First-principles data

Task: estimate the DFT (LDA) result for NaO2Cl (C2/c) (+1% uniaxial strain along [001]).
Answer: average volume per atom 13.7 Å³/atom

Task: estimate the OFR2 result for Sc3Sb2 (R-3m).
Answer: DOS within ~0.2 eV of EF 0.963 states/eV per atom

Q: What does DFT (r2SCAN) give for GaAsO4 (I-4)?
A: The stiffness matrix element C13 is 22.08 GPa, the stiffness matrix element C33 is 43.55 GPa, the stiffness matrix element C44 is 16.30 GPa, the Voigt-Reuss-Hill Poisson ratio ν_VRH is 0.245, the speed of sound (longitudinal, polycrystalline) is 3.575 km s⁻¹ and the polycrystalline shear wave velocity is 2.077 km s⁻¹.

Task: estimate the DFT (PBEsol) result for Mg2CdO3 (P-3m1) (+1.6% biaxial strain in the (10-10) plane).
Answer: average volume per atom 10.8 Å³/atom

Q: What does HISS give for MgPb4Se2Te3 (R3m)?
A: The average volume per atom is 40.3 Å³/atom.

Task: estimate the hybrid DFT (HSE06) result for Mg2SiO4 (Cmc2_1) (+2.4% biaxial strain in the (001) plane, other dimensions held).
Answer: computed band gap Eg 6.17 eV
Experimentally, unstrained Mg2SiO4 (forsterite, Pnma) has a band gap of 8.7 eV (300 K, normal-incidence specular reflectance).

Q: What does DFT (r2SCAN) give for 8H-SiC (at 5 GPa) (remark: without LO-TO splitting)?
A: The ω_max(Γ) is 985 1/cm.
Experimentally, SiC (3-layer polytype, F-43m) at ambient pressure has a highest zone-centre phonon of 795 cm⁻¹ (Raman).

Q: What does mBEEF give for In3Ga2AlAs6 (C222)?
A: The CBM effective mass is 0.04 m0.

Q: What does SCAN+rVV10 give for CsKBaMnBr6 (P3m1)?
A: The CBM effective mass is 1.26 m0.

Task: estimate the rVV10 result for Al6GaP3As4 (R3m).
Answer: average volume per atom 22.6 Å³/atom

Task: estimate the MACE-MPA-0 (machine-learned potential) result for RuCu4 (R-3m).
Answer: formation energy from the elements 0.12 eV atom⁻¹

Task: estimate the DFT (r2SCAN) result for Ag2CuGeS4 (I-4) (on the lattice of Ag2CuSiS4).
Answer: 300 K lattice-scattering resistivity in the basal plane 94.49 uOhm cm, c-axis electron-phonon resistivity at room temperature 115.5 uOhm cm, electron-phonon coupling strength λ 0.487 and electron mean free path at room temperature 3.024 nm

Q: What does DFT (r2SCAN) give for BaCaLi2P2 (P-3m1)?
A: The direction-averaged hole mass mh (harmonic mean) is 0.276 m0.

Task: estimate the DFT (PBEsol) result for SrCa4O5 (C2/m) (+1.6% biaxial strain in the (001) plane, other dimensions held) (remark: doubtful: two programs disagree under PBEsol).
Answer: energy difference ΔE with respect to the unstrained lattice 5.789 meV per atom

Q: What does DFT (PBEsol) give for K5AuO2Te (P4/mmm)?
A: The direction-averaged hole mass mh (harmonic mean) is 1.840 m0, the modulus of rigidity (Hill average) is 11.79 GPa, the VRH-averaged elastic modulus E is 30.50 GPa, the stiffness matrix element C11 is 44.85 GPa and the stiffness matrix element C12 is 8.55 GPa.

Q: What does DFT (PBEsol) give for Sn5Ge4Si (Imm2)?
A: The lowest zone-centre optic mode frequency (negative when imaginary) is 33.96 1/cm.